First-principles data

At the HSE06@PBE level, Ruddlesden-Popper Sr2SnO4 (I4/mmm) shows a computed band gap of 4.53 eV. In the lab, Sr2SnO4 (Cmce) shows an optical gap of 4.6 eV (roughly, at an unstated temperature, by optical absorption). At the HSE level, trigonal Cd4SSe2Te (P3m1, No. 156) ((0001)-plane biaxial strain: -0.5%) shows a computed band gap of 0.60 eV. According to SevenNet-0 (machine-learned potential), Sr2WTeO8 (I-4) has a lowest optical phonon at the zone centre (negative if imaginary) of 70.07 cm⁻¹. At the PET-OMat-S (machine-learned potential) level, TaTiWC3 (I4mm) shows a shear modulus (Hill average) of 176.1 GPa, a Young's modulus (Hill average) of 445.8 GPa, an elastic constant C11 of 552.2 GPa, an elastic constant C12 of 236.8 GPa, an elastic constant C13 of 170.4 GPa and an elastic constant C33 of 595.5 GPa. According to PET-OMat-S (machine-learned potential), monoclinic YScAlN3 (Cm, No. 8) (remark: without LO-TO splitting) has a highest zone-center phonon frequency of 679 cm⁻¹. According to PET-MAD-S 1.6 (machine-learned potential), orthorhombic W2Al2BC (Amm2, No. 38) (remark: without LO-TO splitting) has a highest zone-center phonon frequency of 591 cm⁻¹. At the GGA-PBEsol level, tetragonal KScNb2O6 (P4/mmm, No. 123) shows a formation energy of -2.47 eV per atom. At the GGA-PBE level, GaLu3O6 (R3) (remark: doubtful) shows a hole mass (harmonic mean over directions) of 1.141 m_e.